crystal	symmetry	system	method	remark	top zone-centre optical mode [cm-1]	measured
gallium aluminum nitride GaAlN2	P3m1	-2.25% strain along the [11-20] axis, no transverse cell relaxation	LDA	without LO-TO splitting	734	-
Ag2TaNbO6	R3	-	SevenNet-0 (machine-learned potential)	without LO-TO splitting	889	-
wurtzite beryllium oxide	-	+1.5% [0001] uniaxial strain	GGA-PBEsol	without LO-TO splitting	865	unstrained BeO (bromellite, P63mc): highest zone-centre phonon = 1097 cm⁻¹ (Raman)
rutile tin dioxide	-	(001) biaxial strain, ε = -2%	SevenNet-l3i5 (machine-learned potential)	without LO-TO splitting	757	unstrained SnO2 (rutile (cassiterite), P42/mnm): highest zone-centre phonon = 773 cm⁻¹ (Raman)
spinel cadmium gallate	-	(001) biaxial strain, ε = +1%	GGA-PBEsol	without LO-TO splitting	688	-
ZnHgSTe	R3m	-	Stillinger-Weber (force field)	without LO-TO splitting	415	-
HfTiCN	P4/mmm	-	r²SCAN	without LO-TO splitting	606	-
sodium gold antimonide Na5AuSb2	R-3m	-	MACE-MPA-0 (machine-learned potential)	without LO-TO splitting	180	-
intermetallic Li2Ag4ZnPb	R-3m	-	PET-OMat-S (machine-learned potential)	without LO-TO splitting	293	-
alpha-magnesium antimonide	-	(0001) biaxial strain, ε = -1.5%	MACE-MPA-0+D3(BJ) (machine-learned potential)	without LO-TO splitting	259	-
CsGeI2Br	Pmmm	(001) biaxial strain, ε = -1%	GGA-PBEsol	without LO-TO splitting	142	-
alpha-bismuth triborate	-	-	GGA-PBE	without LO-TO splitting	1440	highest zone-centre phonon = 1484 cm⁻¹ (single crystal, 300 K, polarized infrared reflectivity)
TaVO5	Pmn21	-	GGA-PBE	without LO-TO splitting	959	-
fluorite-type Ga2Au	-	-	SevenNet-0 (machine-learned potential)	without LO-TO splitting	114	-
FePt2Ni2	Imm2	-	PET-OMat-S (machine-learned potential)	without LO-TO splitting	241	-
bismuth monotelluride (BiTe)	Fm-3m	(110) biaxial strain, ε = +1.5%	GGA-PBE	without LO-TO splitting	90	BiTe (P-3m1): highest zone-centre phonon = 128 cm⁻¹ (film, Raman at room temperature)
scandium indium gallium oxide Sc2InGaO6	R3	+3% strain along the [1-100] axis, no transverse cell relaxation	GGA-PBEsol	without LO-TO splitting	605	-
scandium gold iron oxide ScAu2FeO4	P-3m1	-	MACE-MPA-0 (machine-learned potential)	not the ground state; without LO-TO splitting	617	-
zinc-blende GaN	F-43m	+1.6% uniaxial strain along [001]	GGA-PBE	without LO-TO splitting	512	unstrained GaN (F-43m): highest zone-centre phonon = 552 cm⁻¹
intermetallic Co3Au3Sn2	R-3m	-	PET-OMat-S (machine-learned potential)	doubtful: it relaxed to a cell whose proportions differ from the given one's by over 8%; without LO-TO splitting	204	-
B2NP	R3m	(11-20) plane strained biaxially by +1.6%, remaining dimensions unchanged	GFN1-xTB (tight binding)	without LO-TO splitting	912	-
CaH2O2	-	freestanding sheet, biaxial strain ε∥ = +0.75%	GGA-PBE	without LO-TO splitting	3792	-
La2CuTiO6	Fm-3m	-	MACE-MPA-0 (machine-learned potential)	without LO-TO splitting	750	-
VSi5C5Sn	Cm	-	PET-OMat-S (machine-learned potential)	without LO-TO splitting	888	-
Ge3Si5	Pmm2	-	Tersoff (force field)	without LO-TO splitting	519	-
palladium cobalt boride Pd3CoB4	Pm	-	PET-OMat-S (machine-learned potential)	without LO-TO splitting	1006	-
wurtzite AlAs	P63mc	+1.5% biaxial strain in the (0001) plane	GGA-PBEsol	without LO-TO splitting	350	unstrained AlAs (zinc blende, F-43m): highest zone-centre phonon = 363 cm⁻¹ (Raman)
Ba2ZrTiO6	Fm-3m	-	PET-OMat-S (machine-learned potential)	without LO-TO splitting	744	-
L10 PdPt	-	(001) plane strained biaxially by -1.5%, remaining dimensions unchanged	MACE-MPA-0 (machine-learned potential)	without LO-TO splitting	205	-
Au2Se3	Fdd2	-	SevenNet-0 (machine-learned potential)	doubtful: it relaxed to a cell whose proportions differ from the given one's by over 8%; without LO-TO splitting	183	-
HgZnSeTe	R3m	-	PBE+D3	without LO-TO splitting	175	-
intermetallic MgSn3	P63/mmc	-	PET-OMat-S (machine-learned potential)	without LO-TO splitting	153	-